NbWCo₆ intermetallic [P6̄m2] by DFT-r2SCAN => elastic constant C33 539.6 GPa, elastic constant C44 128.1 GPa, Poisson's ratio (Hill average) 0.283, longitudinal speed of sound in a polycrystal 6.472 km/s, transverse speed of sound in a polycrystal 3.563 km/s, elastic Debye temperature 524.9 K
TiNbCP [P4/mmm] by r2SCAN+D3(BJ) => elastic constant C33 475.1 GPa, elastic constant C44 99.69 GPa, Poisson's ratio (Hill average) 0.234, longitudinal speed of sound in a polycrystal 8.240 km/s, transverse speed of sound in a polycrystal 4.856 km/s, elastic Debye temperature 680.0 K
alpha-GeTe, -0.75% (0001) biaxial strain by DFT-PBEsol => elastic constant C33 56.84 GPa, elastic constant C44 45.32 GPa, energy relative to the unstrained cell 0.969 meV/atom, mean in-plane stress, positive in tension -0.779 GPa, Poisson's ratio (Hill average) 0.195, longitudinal speed of sound in a polycrystal 3.790 km/s [lab value: unstrained GeTe (R3m): longitudinal speed of sound = 3.3 km/s (polycrystal, resonant ultrasound spectroscopy); unstrained GeTe (rhombohedral, R3m): Poisson's ratio = 0.25 (ceramic, 300 K, derived from ultrasonic sound velocities)]
LiIr [P-6m2] by DFT-PBEsol => elastic constant C33 219.3 GPa, elastic constant C44 26.78 GPa, Poisson's ratio (Hill average) 0.314, longitudinal speed of sound in a polycrystal 4.442 km/s, transverse speed of sound in a polycrystal 2.312 km/s, elastic Debye temperature 326.2 K
NbMoSiC [P6̄m2] by DFT-PBEsol => elastic constant C33 314.9 GPa, elastic constant C44 194.7 GPa, Poisson's ratio (Hill average) 0.296, longitudinal speed of sound in a polycrystal 7.242 km/s, transverse speed of sound in a polycrystal 3.899 km/s, elastic Debye temperature 549.8 K
In₂NP [R3m] by DFT-PBEsol => elastic constant C33 171.2 GPa, elastic constant C44 27.71 GPa, Poisson's ratio (Hill average) 0.339, Vickers hardness (empirical estimate) 4.706 GPa, longitudinal speed of sound in a polycrystal 4.754 km/s, transverse speed of sound in a polycrystal 2.347 km/s
Hf₂TiC₂N [P3m1] by DFT-PBEsol => elastic constant C33 507.9 GPa, elastic constant C44 202.7 GPa, Drude plasma energy (mean over directions) 5.016 eV, Drude plasma energy (in the basal plane) 5.346 eV, Drude plasma energy (along c) 4.279 eV, resistivity times mean free path, ρλ (mean over directions) 14.16 10⁻¹⁶ Ω m²
CdZn₂Se₃ (cadmium zinc selenide) [I4̄m2] by DFT-PBEsol => elastic constant C33 81.72 GPa, elastic constant C44 31.25 GPa, Poisson's ratio (Hill average) 0.332, longitudinal speed of sound in a polycrystal 4.077 km/s, transverse speed of sound in a polycrystal 2.047 km/s, elastic Debye temperature 236.2 K
alpha-CuGaO₂ by DFT-PBEsol => elastic constant C33 497.2 GPa, elastic constant C44 30.25 GPa, Poisson's ratio (Hill average) 0.335, longitudinal speed of sound in a polycrystal 6.305 km/s, transverse speed of sound in a polycrystal 3.138 km/s, elastic Debye temperature 472.2 K
Ga₂AlP₃ (gallium aluminum phosphide) [I4̄m2] by DFT-PBEsol => elastic constant C33 132.3 GPa, elastic constant C44 64.52 GPa, Poisson's ratio (Hill average) 0.253, Vickers hardness (empirical estimate) 7.634 GPa, longitudinal speed of sound in a polycrystal 6.565 km/s, transverse speed of sound in a polycrystal 3.773 km/s
tetragonal SrWO₄ by DFT-PBEsol => elastic constant C33 104.2 GPa, elastic constant C44 31.26 GPa, Poisson's ratio (Hill average) 0.305, longitudinal speed of sound in a polycrystal 4.223 km/s, transverse speed of sound in a polycrystal 2.235 km/s, elastic Debye temperature 305.0 K
C40 VSi₂ by DFT-PBEsol => elastic constant C33 467.4 GPa, elastic constant C44 140.0 GPa, Poisson's ratio (Hill average) 0.172, longitudinal speed of sound in a polycrystal 9.144 km/s, transverse speed of sound in a polycrystal 5.753 km/s, elastic Debye temperature 813.4 K [lab value: C33 = 422.3 GPa (experimental value quoted from Chu et al. 1996), C44 = 135.7 GPa (experimental value quoted from Chu et al. 1996), Poisson's ratio = 0.167, longitudinal speed of sound = 8.757 km/s (ultrasonic), transverse speed of sound = 5.535 km/s (ultrasonic), Debye temperature = 665 K (calorimetric, low-temperature specific heat)]
xenotime-type LuPO₄ by DFT-PBEsol => elastic constant C33 381.4 GPa, elastic constant C44 81.58 GPa, Poisson's ratio (Hill average) 0.301, longitudinal speed of sound in a polycrystal 6.234 km/s, transverse speed of sound in a polycrystal 3.325 km/s, elastic Debye temperature 490.7 K [lab value: C33 = 382 GPa (Brillouin scattering), C44 = 84.6 GPa (Brillouin scattering), Poisson's ratio = 0.31 (Hill average of elastic constants measured by Brillouin scattering), longitudinal speed of sound = 6.396 km/s (single crystal, Hill average of earlier measured single-crystal elastic constants), transverse speed of sound = 3.351 km/s (single crystal, Hill average of earlier measured single-crystal elastic constants), Debye temperature = 495.1 K (single crystal, from elastic constants)]
TaTi2C2N [P-3m1] by DFT-PBEsol => elastic constant C33 548.1 GPa, elastic constant C44 229.6 GPa, Drude plasma energy (mean over directions) 6.323 eV, Drude plasma energy (in the basal plane) 6.447 eV, Drude plasma energy (along c) 6.068 eV, resistivity times mean free path, ρλ (mean over directions) 8.470 10⁻¹⁶ Ω m²
W₂NbC₃ (tungsten niobium carbide) [P6̄m2] by DFT-PBEsol => elastic constant C33 893.0 GPa, elastic constant C44 215.8 GPa, Drude plasma energy (mean over directions) 3.990 eV, Drude plasma energy (in the basal plane) 4.613 eV, Drude plasma energy (along c) 2.282 eV, resistivity times mean free path, ρλ (mean over directions) 14.18 10⁻¹⁶ Ω m²
GaBP₂ [R3m], +1% (0001) biaxial strain by PBE+D3(BJ) => elastic constant C33 273.6 GPa, elastic constant C44 73.06 GPa, energy relative to the unstrained cell 2.264 meV/atom, mean in-plane stress, positive in tension 2.314 GPa, Poisson's ratio (Hill average) 0.192
TaWN [P4/nmm] by DFT-PBEsol => elastic constant C33 578.7 GPa, elastic constant C44 156.9 GPa, Poisson's ratio (Hill average) 0.268, longitudinal speed of sound in a polycrystal 5.915 km/s, transverse speed of sound in a polycrystal 3.330 km/s, elastic Debye temperature 478.0 K
TiNbC₂ (titanium niobium carbide) [I4₁/amd] by DFT-PBEsol => elastic constant C33 648.2 GPa, elastic constant C44 191.8 GPa, Poisson's ratio (Hill average) 0.202, longitudinal speed of sound in a polycrystal 9.516 km/s, transverse speed of sound in a polycrystal 5.816 km/s, elastic Debye temperature 873.7 K
GaBPSb [P3m1], uniaxially strained by -3% along [0001] by DFT-PBEsol => elastic constant C33 269.8 GPa, elastic constant C44 46.79 GPa, energy relative to the unstrained cell 13.51 meV/atom, Poisson's ratio (Hill average) 0.236, longitudinal speed of sound in a polycrystal 6.021 km/s, transverse speed of sound in a polycrystal 3.541 km/s
hexagonal Na₃Sb [P6₃/mmc] by DFT-PBEsol => elastic constant C33 48.66 GPa, elastic constant C44 8.63 GPa, Poisson's ratio (Hill average) 0.242, longitudinal speed of sound in a polycrystal 3.710 km/s, transverse speed of sound in a polycrystal 2.165 km/s, elastic Debye temperature 233.1 K
InAl₃As₄ (indium aluminum arsenide) [R3m] by DFT-PBEsol => elastic constant C33 131.1 GPa, elastic constant C44 30.99 GPa, Poisson's ratio (Hill average) 0.277, Vickers hardness (empirical estimate) 5.348 GPa, longitudinal speed of sound in a polycrystal 5.192 km/s, transverse speed of sound in a polycrystal 2.885 km/s
Hf₂Ga intermetallic [I4/mcm] by DFT-PBEsol => elastic constant C33 209.8 GPa, elastic constant C44 91.98 GPa, Poisson's ratio (Hill average) 0.275, longitudinal speed of sound in a polycrystal 4.202 km/s, transverse speed of sound in a polycrystal 2.342 km/s, elastic Debye temperature 290.6 K
berndtite (SnS₂) [P3̄m1], external pressure of 4.5 GPa by PBE+D3(BJ) => elastic constant C33 74.15 GPa, elastic constant C44 24.39 GPa, Poisson's ratio (Hill average) 0.287 [lab value: SnS2 (2H (also labelled 1T), trigonal berndtite, P-3m1) at ambient pressure: C33 = 39 GPa (single crystal, 295 K, rho*v_L^2 from time-domain Brillouin scattering velocity)]
SrCd₂As₂ (strontium cadmium arsenide) [P3̄m1] by DFT-PBEsol => elastic constant C33 84.26 GPa, elastic constant C44 26.02 GPa, Poisson's ratio (Hill average) 0.259, longitudinal speed of sound in a polycrystal 3.920 km/s, transverse speed of sound in a polycrystal 2.235 km/s, elastic Debye temperature 252.5 K